## PaPtSi (P63/mmc)
DFT (r2SCAN) results
E_f: -1.03 eV per atom

## rock-salt SnSe (Fm-3m)
r2SCAN+rVV10 results
E_f: -0.44 eV per atom
lab value: SnSe (Pnma): formation enthalpy -21.7 kcal/mol (298 K, hot-zone calorimetry)

## BeCO₃ (P4₁22)
hybrid DFT (HSE06) results
calculated band gap E_g: 8.10 eV

## Li2Ca5B2N6 (P2/m)
a learned potential, on a structure that the potential relaxed and DFT didn't results
volume after relaxation with a machine-learning interatomic potential instead of DFT: 13.58 Å3/atom
MLFF formation energy E_form of the MLFF-optimised structure without DFT re-optimisation: -1.009 eV per atom
ML-potential decomposition energy (negative if stable, structure relaxed by the potential and not by DFT): 73 meV atom⁻¹

## Hf2GeO6 (P2/c)
DFT (r2SCAN) results
V/N: 10.6 Å3/atom

## Sc₂Zn₃Al (R3̄m)
DFT (PBE) results
calculated band gap E_g: 0.00 eV

## NaAlO₂ (I4̄2d)
DFT (r2SCAN) results
ρ_calc: 2.81 g cm⁻³
decomposition energy ΔE_d (compound minus competing phases): 12 meV atom⁻¹
E_coh per atom: 5.39 eV per atom
lab value: NaAlO2 (Pna21): density 2.69 g/cm³

## FeTcF7 (P-1), transition: Néel
r2SCAN+U fit to orders, Monte Carlo results
antiferromagnetic ordering temperature T_N by total-energy mapping: 210 K

## Sr2ZnO2I2 (Cmce)
r2SCAN+rVV10 results
bulk elastic modulus: 31 GPa

## LiSrCrN₃ (P2₁)
DFT (r2SCAN) results
ρ_calc: 3.95 g cm⁻³
decomposition energy ΔE_d (compound minus competing phases): 67 meV atom⁻¹
E_coh per atom: 4.36 eV per atom

## Ba₃Sn₂O₅(OH)₄ (C2), pH: 7
a Pourbaix diagram (r2SCAN+rVV10, with tabulated energies of ions and oxides) results
Pourbaix decomposition energy at pH 7 and 1.23 V: 0.21 eV per atom
proportion of atoms other than O and H forming aqueous or gaseous species at 1.23 V and pH 7: 60 %
Pilling–Bedworth ratio for the O-containing solids formed at pH 7 and 1.23 V: 0.3

## Hg₃Re₂O₈S₂ (C2/c)
hybrid DFT (HSE06) results
calculated lowest direct bandgap: 4.72 eV
calculated band gap with SOC: 4.68 eV
ρ_calc: 6.28 g cm⁻³
decomposition energy ΔE_d (compound minus competing phases): -19 meV atom⁻¹